Relaxed structures from a DFT study of interstitial Pd in Cu2O (Pn-3m)

They can include metastable forms and reference structures, such as a clean host or a free molecule. Learned potentials proposed many of the starting structures, and made any amorphous part.

A periodic cell (Cu36O18Pd, charge +2), relaxed in r2SCAN with forces of up to 0.14 eV/Å left:
55
Lattice="0 -4.2466 -8.4931 -8.4931 0 4.2466 -4.2466 8.4931 0" pbc="T T T"
Cu -0.301 -3.969 -8.225
O -3.142 1.153 -7.565
Cu -4.146 2.265 -6.474
Cu -6.366 4.279 -6.361
Cu -4.348 -2.227 -6.267
Cu -2.256 0.169 -6.299
O -9.242 2.874 -5.59
O -5.209 3.258 -5.328
O -5.354 -1.114 -5.174
O -1.333 -0.795 -5.04
Cu -10.382 1.836 -4.501
Cu -8.187 3.976 -4.477
Cu -6.284 2.175 -4.285
Cu -2.181 2.153 -4.263
Pd -10.631 4.3 -4.304
Cu -8.48 0.004 -4.25
Cu -4.258 -0.007 -4.197
Cu -4.19 4.283 -4.16
Cu -2.303 -2.057 -4.131
Cu -6.602 -1.772 -3.971
O -3.169 1.056 -3.165
O -7.438 1.165 -3.246
O -7.519 5.173 -3.227
O -7.704 -2.859 -2.89
Cu -8.595 2.191 -2.229
Cu -6.394 4.191 -2.155
Cu -8.632 6.26 -2.22
Cu -6.402 0.094 -2.148
Cu -2.081 0.055 -2.071
Cu -4.225 2.126 -2.125
Cu -4.081 6.496 -2.018
Cu -8.785 -1.849 -1.845
Cu -10.871 4.483 -1.835
O -5.353 -1.072 -1.163
O -9.696 3.215 -1.151
O -5.293 3.183 -1.08
O -5.195 7.576 -1.001
Cu -8.443 4.137 -0.184
Cu -4.253 -0.032 -0.093
Cu -4.232 4.283 -0.053
Cu -6.188 6.323 -0.111
Cu -6.319 2.104 0.002
Cu -2.199 2.093 0.033
Cu -10.592 6.359 -0.007
Cu -8.557 0.117 0.174
O -7.159 5.043 0.768
O -7.276 1.017 1.127
O -3.282 1.026 1.085
O -11.599 5.33 1.167
Cu -6.087 -0.269 1.771
Cu -8.204 6.097 1.819
Cu -6.25 4.1 2.05
Cu -10.547 4.152 2.137
Cu -8.355 2.029 2.246
O -9.515 3.079 3.24

A periodic cell (Cu36O18Pd, charge +2, atomic moments summing to 2.1 μB), relaxed in r2SCAN with forces of up to 0.12 eV/Å left:
55
Lattice="0 -4.2466 -8.4931 -8.4931 0 4.2466 -4.2466 8.4931 0" pbc="T T T"
Cu -0.312 -3.955 -8.24
O -3.14 1.154 -7.571
Cu -4.151 2.254 -6.476
Cu -6.361 4.277 -6.364
Cu -4.339 -2.227 -6.26
Cu -2.254 0.172 -6.303
O -9.25 2.876 -5.609
O -5.204 3.256 -5.331
O -5.355 -1.122 -5.171
O -1.343 -0.786 -5.03
Cu -10.369 1.832 -4.498
Cu -8.179 3.962 -4.478
Cu -8.479 0.005 -4.25
Cu -6.274 2.167 -4.285
Cu -2.168 2.154 -4.263
Pd -10.625 4.286 -4.285
Cu -4.263 -0.012 -4.19
Cu -4.192 4.289 -4.166
Cu -2.301 -2.062 -4.124
Cu -6.612 -1.779 -3.977
O -3.169 1.062 -3.17
O -7.437 1.165 -3.245
O -7.523 5.167 -3.226
O -7.717 -2.859 -2.882
Cu -8.598 2.198 -2.238
Cu -6.393 4.189 -2.154
Cu -8.617 6.263 -2.21
Cu -6.399 0.093 -2.15
Cu -2.083 0.056 -2.078
Cu -4.228 2.124 -2.126
Cu -4.094 6.484 -2.023
Cu -8.8 -1.834 -1.845
Cu -10.869 4.5 -1.847
O -5.354 -1.073 -1.158
O -9.704 3.228 -1.162
O -5.294 3.181 -1.078
O -5.197 7.576 -1.009
Cu -8.442 4.13 -0.18
Cu -4.261 -0.035 -0.079
Cu -4.225 4.278 -0.057
Cu -6.19 6.325 -0.114
Cu -6.316 2.103 0.009
Cu -2.199 2.097 0.031
Cu -10.593 6.362 -0.007
Cu -8.559 0.128 0.17
O -7.155 5.038 0.766
O -7.273 1.01 1.136
O -3.281 1.026 1.086
O -11.598 5.333 1.159
Cu -6.085 -0.256 1.796
Cu -8.195 6.083 1.83
Cu -6.248 4.095 2.051
Cu -10.54 4.165 2.136
Cu -8.361 2.029 2.242
O -9.516 3.084 3.237

A periodic cell (Cu36O18Pd), relaxed in r2SCAN with forces of up to 0.18 eV/Å left:
55
Lattice="0 -4.2466 -8.4931 -8.4931 0 4.2466 -4.2466 8.4931 0" pbc="T T T"
Cu -0.247 -3.985 -8.236
O -3.129 1.175 -7.581
Cu -4.158 2.252 -6.481
Cu -6.346 4.242 -6.386
Cu -2.243 0.186 -6.321
Cu -4.391 -2.297 -6.218
O -9.235 2.891 -5.634
O -5.211 3.223 -5.316
O -5.397 -1.115 -5.191
O -1.363 -0.771 -5.027
Cu -10.364 1.88 -4.513
Cu -8.096 3.948 -4.515
Cu -6.272 2.118 -4.274
Pd -10.505 4.381 -4.276
Cu -8.529 0.023 -4.214
Cu -4.301 -0.023 -4.206
Cu -2.204 2.131 -4.24
Cu -4.195 4.26 -4.155
Cu -2.294 -2.062 -4.121
Cu -6.671 -1.731 -3.965
O -3.192 1.014 -3.166
O -7.463 1.179 -3.208
O -7.482 5.15 -3.222
O -7.736 -2.855 -2.855
Cu -8.648 6.228 -2.26
Cu -8.624 2.229 -2.222
Cu -6.342 4.195 -2.155
Cu -2.082 0.044 -2.069
Cu -6.406 0.109 -2.127
Cu -4.228 2.093 -2.116
Cu -4.074 6.486 -2.04
Cu -8.801 -1.809 -1.837
Cu -10.891 4.492 -1.826
O -5.332 -1.075 -1.188
O -9.734 3.217 -1.117
O -5.269 3.175 -1.064
O -5.163 7.584 -1.025
Cu -8.463 4.152 -0.188
Cu -4.244 -0.044 -0.094
Cu -4.191 4.289 -0.072
Cu -6.169 6.346 -0.132
Cu -6.308 2.105 0.016
Cu -10.57 6.365 -0.015
Cu -2.207 2.093 0.062
Cu -8.562 0.124 0.17
O -7.151 5.058 0.731
O -7.298 1.034 1.129
O -3.29 1.01 1.103
O -11.593 5.324 1.143
Cu -6.102 -0.251 1.774
Cu -8.204 6.092 1.801
Cu -6.256 4.109 2.02
Cu -10.544 4.16 2.132
Cu -8.379 2.021 2.272
O -9.538 3.083 3.253

A periodic cell (Cu36O18Pd, charge -2), relaxed in r2SCAN with forces of up to 0.13 eV/Å left:
55
Lattice="0 -4.2466 -8.4931 -8.4931 0 4.2466 -4.2466 8.4931 0" pbc="T T T"
Cu -0.106 -3.932 -8.214
O -3.138 1.255 -7.617
Cu -4.2 2.274 -6.496
Cu -6.323 4.241 -6.423
Cu -2.307 0.273 -6.3
Cu -4.475 -2.345 -6.158
O -5.257 3.192 -5.292
O -5.474 -1.064 -5.194
O -1.49 -0.644 -4.924
Cu -8.023 3.77 -4.591
Cu -10.358 1.991 -4.525
Pd -10.291 4.568 -4.257
Cu -4.338 -0.013 -4.198
Cu -6.231 2.036 -4.196
Cu -2.257 2.146 -4.203
Cu -2.337 -2.05 -4.083
Cu -8.619 0.07 -4.117
Cu -4.234 4.236 -4.139
Cu -6.781 -1.635 -3.92
O -7.426 5.016 -3.298
O -3.196 0.975 -3.126
O -7.454 1.14 -3.107
O -7.852 -2.726 -2.733
Cu -8.774 6.05 -2.432
Cu -8.687 2.216 -2.226
Cu -6.29 4.119 -2.176
Cu -4.228 2.06 -2.077
Cu -4.032 6.501 -2.078
Cu -6.332 0.095 -2.044
Cu -2.028 0.076 -2.016
Cu -10.984 4.51 -1.848
Cu -8.953 -1.698 -1.749
O -5.203 -1.139 -1.229
O -9.83 3.204 -1.143
O -5.246 3.145 -1.009
O -5.037 7.646 -1.012
Cu -8.486 4.113 -0.277
Cu -6.083 6.366 -0.205
Cu -4.188 -0.059 -0.1
Cu -4.17 4.318 -0.084
Cu -10.468 6.338 -0.036
Cu -6.29 2.055 0.058
Cu -2.238 2.135 0.08
Cu -8.594 0.177 0.222
O -7.069 4.988 0.526
O -3.304 1.035 1.131
O -11.589 5.331 1.081
O -7.289 1.012 1.203
Cu -8.144 5.992 1.612
Cu -6.083 -0.31 1.813
Cu -6.239 4.105 1.921
Cu -10.573 4.17 2.111
Cu -8.367 2.052 2.325
O -9.149 6.987 2.732
O -9.565 3.134 3.268

A periodic cell (Cu36O18Pd, charge -1, atomic moments summing to 0.9 μB), relaxed in r2SCAN with forces of up to 0.18 eV/Å left:
55
Lattice="0 -4.2466 -8.4931 -8.4931 0 4.2466 -4.2466 8.4931 0" pbc="T T T"
Cu -0.103 -3.958 -8.234
O -3.151 1.249 -7.607
Cu -4.202 2.267 -6.48
Cu -6.326 4.249 -6.413
Cu -2.296 0.266 -6.313
Cu -4.461 -2.319 -6.17
O -5.26 3.195 -5.29
O -5.462 -1.054 -5.2
O -1.466 -0.684 -4.973
Cu -8.026 3.799 -4.577
Cu -10.382 1.993 -4.507
Pd -10.295 4.571 -4.264
Cu -4.329 -0.015 -4.19
Cu -6.242 2.046 -4.201
Cu -2.246 2.142 -4.206
Cu -4.221 4.239 -4.153
Cu -2.318 -2.078 -4.128
Cu -8.607 0.059 -4.127
Cu -6.746 -1.643 -3.939
O -7.423 5.036 -3.287
O -3.19 0.98 -3.125
O -7.454 1.138 -3.112
O -7.812 -2.753 -2.781
Cu -8.705 6.087 -2.387
Cu -8.666 2.214 -2.206
Cu -6.304 4.119 -2.165
Cu -6.335 0.086 -2.056
Cu -4.229 2.061 -2.075
Cu -4.037 6.484 -2.08
Cu -2.025 0.065 -2.029
Cu -10.965 4.505 -1.855
Cu -8.917 -1.721 -1.799
O -5.215 -1.135 -1.217
O -9.818 3.208 -1.139
O -5.254 3.144 -1.011
O -5.052 7.619 -1.018
Cu -8.501 4.141 -0.26
Cu -6.1 6.361 -0.187
Cu -4.19 -0.064 -0.088
Cu -4.179 4.314 -0.08
Cu -10.483 6.337 -0.035
Cu -6.297 2.067 0.064
Cu -2.232 2.129 0.082
Cu -8.597 0.152 0.194
O -7.11 5.022 0.575
O -3.304 1.037 1.132
O -11.585 5.322 1.085
O -7.307 1.006 1.179
Cu -8.17 6.036 1.664
Cu -6.109 -0.304 1.81
Cu -6.277 4.121 1.949
Cu -10.566 4.17 2.119
Cu -8.389 2.038 2.3
O -9.187 7.03 2.777
O -9.56 3.124 3.267

A periodic cell (Cu36O18Pd, charge +1, atomic moments summing to 1.1 μB), relaxed in r2SCAN with forces of up to 0.16 eV/Å left:
55
Lattice="0 -4.2466 -8.4931 -8.4931 0 4.2466 -4.2466 8.4931 0" pbc="T T T"
Cu -0.31 -3.97 -8.213
O -3.14 1.157 -7.567
Cu -4.148 2.268 -6.478
Cu -6.366 4.279 -6.36
Cu -4.346 -2.236 -6.26
Cu -2.256 0.174 -6.3
O -9.244 2.869 -5.602
O -5.214 3.253 -5.327
O -5.358 -1.121 -5.174
O -1.349 -0.784 -5.025
Cu -10.38 1.838 -4.507
Cu -8.189 3.976 -4.485
Cu -8.48 0.003 -4.252
Cu -2.181 2.149 -4.263
Cu -6.28 2.165 -4.28
Pd -10.634 4.301 -4.299
Cu -4.268 -0.009 -4.197
Cu -4.197 4.281 -4.158
Cu -2.303 -2.062 -4.12
Cu -6.604 -1.781 -3.962
O -3.172 1.052 -3.169
O -7.44 1.161 -3.241
O -7.524 5.167 -3.224
O -7.72 -2.852 -2.875
Cu -8.598 2.194 -2.235
Cu -6.386 4.194 -2.16
Cu -8.631 6.26 -2.218
Cu -6.398 0.096 -2.144
Cu -2.087 0.052 -2.071
Cu -4.225 2.125 -2.127
Cu -4.083 6.492 -2.019
Cu -8.794 -1.834 -1.826
Cu -10.876 4.487 -1.83
O -5.348 -1.069 -1.161
O -9.7 3.214 -1.15
O -5.288 3.188 -1.081
O -5.194 7.579 -1.005
Cu -8.448 4.14 -0.184
Cu -4.243 -0.029 -0.095
Cu -4.219 4.28 -0.057
Cu -6.191 6.328 -0.117
Cu -6.309 2.106 0.002
Cu -2.196 2.101 0.026
Cu -10.592 6.359 -0.008
Cu -8.552 0.118 0.171
O -7.154 5.04 0.763
O -7.269 1.016 1.119
O -3.275 1.032 1.083
O -11.603 5.329 1.165
Cu -6.076 -0.262 1.768
Cu -8.203 6.088 1.82
Cu -6.249 4.097 2.049
Cu -10.54 4.154 2.127
Cu -8.347 2.02 2.244
O -9.508 3.079 3.228

A periodic cell (Cu36O18Pd, charge +1, atomic moments summing to 1.1 μB), relaxed in r2SCAN with forces of up to 0.10 eV/Å left:
55
Lattice="0 -4.2466 -8.4931 -8.4931 0 4.2466 -4.2466 8.4931 0" pbc="T T T"
Cu -0.266 -3.966 -8.218
O -3.119 1.189 -7.581
Cu -4.15 2.266 -6.479
Cu -6.354 4.268 -6.376
Cu -2.257 0.185 -6.308
Cu -4.384 -2.272 -6.238
O -9.236 2.876 -5.639
O -5.221 3.238 -5.323
O -5.375 -1.098 -5.187
O -1.371 -0.783 -5.027
Cu -10.372 1.896 -4.519
Cu -8.163 3.957 -4.513
Cu -2.197 2.141 -4.256
Cu -6.285 2.151 -4.27
Pd -10.564 4.397 -4.341
Cu -8.515 0.024 -4.233
Cu -4.272 -0.013 -4.195
Cu -4.205 4.281 -4.164
Cu -2.301 -2.082 -4.128
Cu -6.623 -1.72 -3.956
O -3.173 1.035 -3.156
O -7.449 1.162 -3.222
O -7.507 5.134 -3.234
O -7.722 -2.824 -2.876
Cu -8.636 6.228 -2.253
Cu -8.613 2.196 -2.223
Cu -6.361 4.192 -2.154
Cu -6.385 0.108 -2.132
Cu -2.066 0.053 -2.064
Cu -4.218 2.115 -2.113
Cu -4.079 6.497 -2.03
Cu -10.886 4.491 -1.858
Cu -8.808 -1.832 -1.824
O -5.323 -1.077 -1.184
O -9.731 3.214 -1.152
O -5.27 3.19 -1.064
O -5.165 7.588 -0.997
Cu -8.475 4.149 -0.194
Cu -4.226 -0.033 -0.108
Cu -4.195 4.302 -0.066
Cu -6.183 6.342 -0.122
Cu -6.312 2.112 0.007
Cu -2.205 2.101 0.031
Cu -10.576 6.362 -0.027
Cu -8.57 0.119 0.168
O -7.158 5.043 0.727
O -7.291 1.024 1.114
O -3.281 1.029 1.092
O -11.604 5.338 1.142
Cu -6.09 -0.266 1.737
Cu -8.211 6.082 1.787
Cu -6.247 4.117 2.02
Cu -10.542 4.17 2.117
Cu -8.36 2.03 2.253
O -9.524 3.094 3.234

A periodic cell (Cu36O18Pd, charge +1, atomic moments summing to 1.1 μB), relaxed in r2SCAN with forces of up to 0.16 eV/Å left:
55
Lattice="0 -4.2466 -8.4931 -8.4931 0 4.2466 -4.2466 8.4931 0" pbc="T T T"
O -3.076 1.084 -7.31
Cu -1.925 -0.175 -6.578
Cu -6.376 4.177 -6.369
Cu -4.18 -1.983 -6.272
Cu -6.425 0.094 -6.331
Cu -4.198 2.116 -6.259
O -0.814 -1.34 -5.596
O -5.282 -0.879 -5.272
O -9.615 3.225 -5.338
O -5.33 3.151 -5.237
Cu -1.893 -2.513 -4.557
Cu -6.259 -2.128 -4.358
Cu -8.584 -0.004 -4.318
Cu -8.513 4.265 -4.293
Cu -10.585 2.127 -4.217
Cu -6.487 2.115 -4.226
Cu -4.241 4.278 -4.235
Pd -2.174 -0.172 -4.036
Cu -4.585 0.326 -4.043
Cu -2.355 2.352 -4.025
O -7.181 -3.414 -3.435
O -7.396 5.351 -3.33
O -7.535 1.015 -3.18
O -3.529 1.414 -2.907
Cu -8.23 -2.359 -2.386
Cu -4.13 -1.977 -2.262
Cu -4.424 6.544 -2.261
Cu -10.502 4.105 -2.186
Cu -6.388 -0.004 -2.141
Cu -8.577 2.032 -2.044
Cu -6.509 4.412 -2.037
Cu -4.519 2.467 -1.82
Cu -2.447 0.339 -1.685
O -5.216 -1.003 -1.111
O -5.487 7.513 -1.08
O -9.614 3.091 -0.944
O -5.581 3.483 -0.754
Cu -8.239 -0.203 -0.277
Cu -10.561 6.428 -0.065
Cu -2.212 2.217 0.034
Cu -8.573 4.235 0.041
Cu -6.479 6.437 0.022
Cu -4.289 0.063 0.101
Cu -6.553 2.208 0.139
Cu -4.293 4.388 0.188
O -7.588 0.977 1.004
O -11.744 5.483 1.006
O -7.511 5.33 1.061
O -3.194 1.11 1.17
Cu -8.69 2.06 2.03
Cu -6.452 0 2.067
Cu -10.722 4.393 2.105
Cu -8.568 6.399 2.101
O -9.677 3.215 3.096
Cu -12.727 8.42 4.138

A periodic cell (Cu36O18Pd), relaxed in r2SCAN with forces of up to 0.17 eV/Å left:
55
Lattice="0 -4.2466 -8.4931 -8.4931 0 4.2466 -4.2466 8.4931 0" pbc="T T T"
O -3.033 1.069 -7.271
Cu -6.411 4.256 -6.458
Cu -1.973 -0.112 -6.379
Cu -6.306 -0.029 -6.366
Cu -4.304 -2.232 -6.337
Cu -4.183 2.131 -6.267
O -0.935 -1.205 -5.371
O -9.563 3.188 -5.407
O -5.352 3.226 -5.376
O -5.411 -1.217 -5.272
Cu -2.146 -2.193 -4.371
Cu -4.427 0.038 -4.359
Cu -6.466 -2.317 -4.259
Cu -8.494 0.024 -4.263
Cu -6.398 2.143 -4.323
Cu -8.511 4.232 -4.313
Cu -4.303 4.286 -4.294
Cu -10.147 2.103 -3.98
O -3.502 1.418 -3.562
O -7.479 -3.472 -3.258
O -7.387 1.055 -3.219
O -7.434 5.269 -3.24
Cu -2.521 0.375 -2.441
Pd -4.581 6.688 -2.429
Cu -8.45 -2.323 -2.201
Cu -4.269 -2.16 -2.203
Cu -6.361 -0.022 -2.156
Cu -4.395 2.32 -2.221
Cu -10.503 4.159 -2.175
Cu -8.363 2.134 -2.091
Cu -6.301 4.385 -2.037
O -1.561 -0.603 -1.283
O -5.321 -1.111 -1.123
O -9.344 3.283 -1.031
O -5.316 3.241 -0.934
Cu -3.935 6.073 -0.313
Cu -0.206 0.06 -0.209
Cu -6.451 6.552 -0.172
Cu -8.492 0.037 -0.113
Cu -4.301 -0.02 -0.052
Cu -10.608 2.323 -0.116
Cu -6.419 2.139 0.025
Cu -2.176 2.17 -0.026
Cu -8.286 4.364 0.012
Cu -10.641 6.362 -0.049
Cu -4.109 3.847 0.384
O -3.244 1.065 0.99
O -11.732 5.349 0.997
O -7.546 1.122 1.053
O -7.222 5.42 1.08
Cu -6.534 -0.066 2.084
Cu -8.589 2.228 2.094
Cu -8.399 6.435 2.079
Cu -10.75 4.392 2.212
O -9.633 3.286 3.178

A periodic cell (Cu36O18Pd), relaxed in r2SCAN with forces of up to 0.14 eV/Å left:
55
Lattice="0 -4.2466 -8.4931 -8.4931 0 4.2466 -4.2466 8.4931 0" pbc="T T T"
O -3.183 1.051 -7.63
Cu -4.372 2.067 -6.613
Cu -6.479 4.361 -6.51
Cu -4.242 -2.029 -6.38
Cu -2.18 0.058 -6.43
Cu -6.282 -0.002 -6.237
O -5.407 3.21 -5.567
O -1.089 -0.906 -5.293
O -9.507 3.303 -5.311
O -5.118 -0.956 -5.177
Cu -4.002 0.574 -4.641
Cu -10.598 2.184 -4.35
Cu -4.197 3.946 -4.356
Cu -6.276 2.183 -4.295
Cu -8.501 -4.208 -4.241
Cu -6.315 -1.955 -4.203
Cu -2.098 -2.023 -4.244
Cu -8.442 4.363 -4.249
Cu -8.244 0.159 -4.058
O -7.525 -2.996 -3.263
O -7.392 5.416 -3.17
O -3.321 5.037 -3.137
O -7.156 1.186 -3.008
Pd -2.101 1.869 -2.891
O -3.689 0.352 -2.775
Cu -10.593 4.49 -2.277
Cu -8.343 2.3 -2.164
Cu -6.381 4.265 -2.156
Cu -8.514 -1.949 -2.117
Cu -4.295 6.173 -2.071
Cu -8.538 6.31 -2.011
Cu -6.382 -0.081 -1.906
Cu -4.498 1.779 -1.933
Cu -2.328 -0.443 -1.839
O -9.457 3.45 -1.287
O -5.421 3.128 -1.08
Cu -10.888 2.241 -0.995
O -5.431 -1.271 -0.861
O -5.213 7.25 -0.897
Cu -2.131 2.233 -0.066
Cu -4.301 4.18 -0.082
Cu -4.39 -0.084 0.117
Cu -8.711 0.236 0.135
Cu -6.461 2.145 0.078
Cu -10.78 6.147 0.101
Cu -6.386 6.206 0.087
Cu -8.608 4.172 0.178
O -3.295 1.176 0.927
O -7.525 1.165 1.219
O -7.463 5.21 1.211
Cu -6.395 0.103 2.19
Cu -10.53 4.293 2.215
Cu -8.47 6.406 2.188
Cu -8.356 2.367 2.353
O -9.421 3.439 3.433

A periodic cell (Cu36O18Pd, charge -1, atomic moments summing to 1 μB), relaxed in r2SCAN with forces of up to 0.17 eV/Å left:
55
Lattice="0 -4.2466 -8.4931 -8.4931 0 4.2466 -4.2466 8.4931 0" pbc="T T T"
Cu -4.362 4.178 -8.248
O -3.316 0.995 -7.232
Cu -2.168 -0.084 -6.265
Cu -4.372 -2.036 -6.246
Cu -4.309 2.136 -6.128
Cu -6.331 4.281 -6.108
O -5.51 -0.914 -5.316
O -1.07 -1.119 -5.188
Cu -6.831 1.873 -5.212
O -5.29 3.2 -4.978
O -9.957 3.464 -4.987
Cu -2.058 1.871 -4.269
Cu -6.49 -2.043 -4.219
Cu -4.242 -0.134 -4.229
Cu -8.5 -0.049 -4.208
Cu -2.113 -2.185 -4.105
Cu -10.847 2.146 -4.052
Cu -4.192 4.266 -3.99
Cu -8.675 4.368 -4.015
O -7.298 1.102 -3.382
O -2.973 0.703 -3.178
O -7.456 -3.171 -3.113
O -7.386 5.236 -3.03
Cu -8.501 1.986 -2.312
Cu -6.351 0.032 -2.204
Cu -3.963 1.841 -2.15
Cu -8.528 -2.146 -2.05
Cu -10.681 4.172 -2.088
Cu -6.106 4.204 -2.093
Cu -8.544 6.348 -2.084
Cu -2.082 -0.269 -1.887
Cu -4.298 6.294 -1.81
O -9.632 2.955 -1.186
O -4.986 2.981 -1.192
O -5.345 -1.024 -1.049
O -5.419 7.227 -0.657
Cu -8.227 3.942 -0.52
Cu -6.184 2.005 -0.153
O -6.67 4.807 -0.083
Cu -8.479 0.015 0.018
Cu -4.204 0.047 0.005
Cu -4.107 4.074 0.042
Cu -2.166 2.055 0.238
Cu -10.453 6.438 0.272
Cu -6.714 6.61 0.784
O -7.446 1.204 0.956
O -3.268 1.065 1.313
O -11.633 5.389 1.283
Cu -6.159 4.168 1.612
Pd -8.561 4.991 1.751
Cu -8.525 2.24 2.066
Cu -8.607 7.377 2.162
Cu -6.642 0.186 2.259
Cu -10.783 4.16 2.397
O -9.625 3.03 3.344

A periodic cell (Cu80O40Pd), relaxed in r2SCAN with forces of up to 0.10 eV/Å left:
121
Lattice="4.2466 8.4931 8.4931 8.4931 -4.2466 8.4931 4.2466 8.4931 -8.4931" pbc="T T T"
Cu 6.084 8.752 -6.083
Cu 6.332 6.413 -4.305
Cu 4.247 8.483 -4.207
Cu 6.395 10.658 -4.219
O 5.308 5.336 -3.214
O 5.343 9.559 -3.164
Cu 8.527 10.568 -2.163
Cu 2.112 4.17 -2.096
Cu 6.322 4.242 -2.134
Cu 4.274 6.34 -2.066
Cu 8.508 6.304 -2.147
Cu 6.394 8.468 -2.123
Cu 6.458 12.754 -2.111
O 7.438 7.362 -1.091
O 7.504 11.651 -1.08
O 3.079 3.149 -0.922
Cu 8.467 8.49 -0.07
Cu 8.545 12.776 -0.06
Cu 8.419 4.229 0
Cu 4.176 4.26 0.04
Cu 6.334 6.364 -0.009
Cu 10.575 6.388 -0.025
Cu 6.395 10.651 -0.004
Cu 12.464 4.512 0.24
Cu 1.828 2.507 0.312
O 9.451 9.672 0.937
O 9.605 13.917 0.914
O 5.213 0.951 0.98
O 9.507 5.304 1.021
O 5.223 5.369 1.066
O 5.309 9.629 1.075
O 0.713 1.404 1.395
Cu 4.102 2.028 2.013
Cu 8.448 2.111 2.034
Cu 8.556 14.982 2.005
Cu 10.574 4.233 2.095
Cu 6.254 4.256 2.099
Cu 4.192 6.446 2.144
Cu 8.45 6.376 2.063
Cu 6.355 8.519 2.103
Cu 8.41 10.682 2.075
Cu 10.56 12.865 2.076
Cu 10.434 8.725 2.161
Cu 12.473 6.8 2.395
O 3.065 -0.978 3.086
O 7.288 3.095 3.077
O 3.167 3.197 3.127
O 11.705 3.204 3.144
O 7.415 7.432 3.142
O 7.379 11.683 3.224
O 11.492 11.793 3.244
O 11.389 7.835 3.45
Cu 8.511 4.03 4.073
Cu 4.197 -0.033 4.185
Cu 8.502 -0.033 4.229
Cu 6.304 2.012 4.188
Cu 10.696 2.058 4.178
Cu 4.24 4.226 4.214
Cu 6.35 6.325 4.177
Cu 10.613 6.373 4.232
Cu 8.478 8.507 4.219
Cu 4.266 8.518 4.288
Cu 6.357 10.592 4.3
Cu 10.467 10.703 4.329
Cu 8.463 12.753 4.257
Cu 12.67 12.773 4.258
Cu 12.682 8.73 4.392
O 9.803 4.925 5.015
O 9.641 0.985 5.248
O 5.3 0.942 5.292
O 5.3 5.283 5.288
O 13.833 13.735 5.304
O 5.392 9.463 5.388
O 9.474 9.556 5.383
O 13.901 9.652 5.404
Cu 6.611 8.198 6.04
Cu 8.745 5.977 6.073
Cu 8.563 2.033 6.302
Cu 10.747 4.038 6.312
Cu 6.415 4.184 6.274
Cu 6.397 -0.078 6.362
Cu 4.359 6.429 6.413
Cu 12.796 6.367 6.402
Cu 10.665 8.531 6.374
Cu 12.744 10.642 6.444
Cu 14.942 12.738 6.389
Cu 8.593 -2.211 6.492
Cu 8.354 10.505 6.524
O 7.755 7.102 7.088
O 7.507 3.123 7.33
O 11.737 7.445 7.432
O 7.486 -1.073 7.462
O 11.587 11.66 7.452
O 16.052 11.767 7.492
O 11.721 3.112 7.557
Cu 6.595 6.125 8.21
Cu 8.834 8.192 8.222
Cu 6.372 2.145 8.391
Cu 8.529 4.217 8.422
Cu 12.749 4.272 8.547
Cu 10.68 6.353 8.488
Cu 12.811 8.52 8.469
Pd 6.441 8.62 8.458
Cu 10.529 10.555 8.474
Cu 14.955 10.684 8.498
Cu 8.41 0.085 8.574
Cu 10.546 2.175 8.612
O 9.501 5.355 9.508
O 13.865 9.602 9.519
O 9.424 1.185 9.676
Cu 8.377 6.467 10.483
Cu 10.557 4.338 10.62
Cu 12.708 6.41 10.631
Cu 10.544 8.472 10.591
Cu 14.862 8.52 10.626
Cu 10.539 0.104 10.697
Cu 8.351 2.266 10.697
O 11.647 3.301 11.683
O 11.618 7.453 11.683
Cu 10.597 6.352 12.74
Cu 10.649 2.226 12.785
